Ru₂TaSi in P4/mmm was studied in DFT (LDA), where its near-Fermi-level density of states (DOS, window half-width ≈ 0.2 eV) equals 0.606 states/eV per atom, its mean Fermi velocity ⟨v_F⟩ equals 4.823 10⁵ m/s, its polycrystalline shear modulus in the Voigt-Reuss-Hill approximation equals 114.8 GPa, its VRH-averaged elastic modulus E equals 304.6 GPa, its second-order elastic constant C11 equals 464.5 GPa and its second-order elastic constant C12 equals 181.4 GPa. Within SCAN, Zr2TaSiC4 in P3m1 (+1.5% biaxial strain in the (11-20) plane) is found to have a near-Fermi-level density of states (DOS, window half-width ≈ 0.2 eV) of 0.392 states/eV per atom. NbGeAs in P4/nmm was studied in LDA (VWN), where its near-Fermi-level density of states (DOS, window half-width ≈ 0.2 eV) equals 0.324 states/eV per atom. ZrNiSb in P63mc (on the lattice of TiNiSb) was studied in r2SCAN+rVV10, where its near-Fermi-level density of states (DOS, window half-width ≈ 0.2 eV) equals 0.444 states/eV per atom. Within WC, VSn in P213 is found to have a near-Fermi-level density of states (DOS, window half-width ≈ 0.2 eV) of 0.729 states/eV per atom. AgLaMg₂ in F4̄3m was studied in optPBE-vdW, where its near-Fermi-level density of states (DOS, window half-width ≈ 0.2 eV) equals 0.611 states/eV per atom, its mean Fermi velocity ⟨v_F⟩ equals 3.498 10⁵ m/s, its polycrystalline shear modulus in the Voigt-Reuss-Hill approximation equals 16.37 GPa, its VRH-averaged elastic modulus E equals 43.78 GPa, its second-order elastic constant C11 equals 61.35 GPa and its second-order elastic constant C12 equals 36.67 GPa. Within DFT-PBEsol, Ga₂V₃HfC₂ in P3m1 is found to have a near-Fermi-level density of states (DOS, window half-width ≈ 0.2 eV) of 0.520 states/eV per atom, a polycrystalline shear modulus in the Voigt-Reuss-Hill approximation of 118.8 GPa, a VRH-averaged elastic modulus E of 291.0 GPa, a second-order elastic constant C11 of 328.0 GPa, a second-order elastic constant C12 of 90.20 GPa and a second-order elastic constant C13 of 112.5 GPa. AlFe in Cmcm was studied in DFT-r2SCAN, where its near-Fermi-level density of states (DOS, window half-width ≈ 0.2 eV) equals 0.432 states/eV per atom, its mean Fermi velocity ⟨v_F⟩ equals 4.933 10⁵ m/s, its spin polarisation in the vicinity of the Fermi level equals -29.59 % and its max. atomic spin moment m_s equals 2.369 μ_B. As measured, AlFe (Pm-3m) has an ordered moment of 0 μB (for Fe). Within v2-sregTM, SnSeTe in P3̄m1 (-1.5% (0001) biaxial strain) is found to have a near-Fermi-level density of states (DOS, window half-width ≈ 0.2 eV) of 0.526 states/eV per atom. GaHf₂O in R3m (lattice fixed to that of Ti₂GaO) was studied in HISS, where its near-Fermi-level density of states (DOS, window half-width ≈ 0.2 eV) equals 0.406 states/eV per atom and its mean Fermi velocity ⟨v_F⟩ equals 4.158 10⁵ m/s. Within DFT-r2SCAN, Mo₄V₃Ta in Pmmm is found to have a near-Fermi-level density of states (DOS, window half-width ≈ 0.2 eV) of 0.729 states/eV per atom. Within MS-PBEl, ScSe in F4̄3m is found to have a near-Fermi-level density of states (DOS, window half-width ≈ 0.2 eV) of 0.589 states/eV per atom, a mean Fermi velocity ⟨v_F⟩ of 4.568 10⁵ m/s and a structural energy difference relative to the P63/mmc form of 338.2 meV per atom. GaMn₂Ti in Fm3̄m (-1.2% (001) biaxial strain) was studied in DFT (LDA) (remark: doubtful), where its near-Fermi-level density of states (DOS, window half-width ≈ 0.2 eV) equals 0.711 states/eV per atom, its mean Fermi velocity ⟨v_F⟩ equals 1.637 10⁵ m/s, its spin polarisation in the vicinity of the Fermi level equals -78.09 % and its max. atomic spin moment m_s equals 1.790 μ_B. In₅NiTi in P4/mmm was studied in AM05, where its near-Fermi-level density of states (DOS, window half-width ≈ 0.2 eV) equals 0.650 states/eV per atom. Within DFT-PBEsol, PtTi₄ in R3̄m is found to have a near-Fermi-level density of states (DOS, window half-width ≈ 0.2 eV) of 1.363 states/eV per atom, a polycrystalline shear modulus in the Voigt-Reuss-Hill approximation of 62.78 GPa, a VRH-averaged elastic modulus E of 165.4 GPa, a second-order elastic constant C11 of 228.5 GPa, a second-order elastic constant C12 of 121.6 GPa and a second-order elastic constant C13 of 98.75 GPa. Hf2Nb2Zn in I4/mmm was studied in DFT (LDA), where its near-Fermi-level density of states (DOS, window half-width ≈ 0.2 eV) equals 1.024 states/eV per atom. Within optB88-vdW, Al₄NiRh₃ in P4/mmm is found to have a near-Fermi-level density of states (DOS, window half-width ≈ 0.2 eV) of 0.424 states/eV per atom. Within DFT-PBEsol, SrCuSi in P-6m2 is found to have a near-Fermi-level density of states (DOS, window half-width ≈ 0.2 eV) of 0.569 states/eV per atom, a mean Fermi velocity ⟨v_F⟩ of 5.082 10⁵ m/s, a free-carrier plasma energy averaged over all directions of 4.911 eV, an in-plane Drude plasma frequency of 5.883 eV, a c-axis Drude plasma frequency of 1.773 eV and a ρ_0λ averaged over transport directions of 14.04 10⁻¹⁶ Ω m². Ca2Co2Ge2C in C2/m was studied in DFT (LDA), where its near-Fermi-level density of states (DOS, window half-width ≈ 0.2 eV) equals 0.597 states/eV per atom. SrPd2As2 in I4/mmm was studied in DFT (LDA), where its near-Fermi-level density of states (DOS, window half-width ≈ 0.2 eV) equals 0.396 states/eV per atom. Within DFT-r2SCAN, Cd₂LaCa in Fm3̄m is found to have a near-Fermi-level density of states (DOS, window half-width ≈ 0.2 eV) of 0.646 states/eV per atom, a mean Fermi velocity ⟨v_F⟩ of 5.140 10⁵ m/s, a free-carrier plasma energy averaged over all directions of 4.407 eV and a ρ_0λ averaged over transport directions of 13.98 10⁻¹⁶ Ω m². Within DFT-PBEsol, ZnCaGe in P6₃/mmc (lattice fixed to that of CaZnSi) is found to have a near-Fermi-level density of states (DOS, window half-width ≈ 0.2 eV) of 0.245 states/eV per atom, a free-carrier plasma energy averaged over all directions of 1.811 eV, an in-plane Drude plasma frequency of 1.946 eV, a c-axis Drude plasma frequency of 1.505 eV, a ρ_0λ averaged over transport directions of 68.34 10⁻¹⁶ Ω m² and a ρλ figure of merit for basal-plane transport of 73.48 10⁻¹⁶ Ω m². Within r2SCAN-L, In2GaAsBi2 in I-4m2 (on the lattice of In2GaAsSb2) is found to have a near-Fermi-level density of states (DOS, window half-width ≈ 0.2 eV) of 0.035 states/eV per atom. Within MS0, TiAs in P6₃/mmc is found to have a near-Fermi-level density of states (DOS, window half-width ≈ 0.2 eV) of 0.428 states/eV per atom.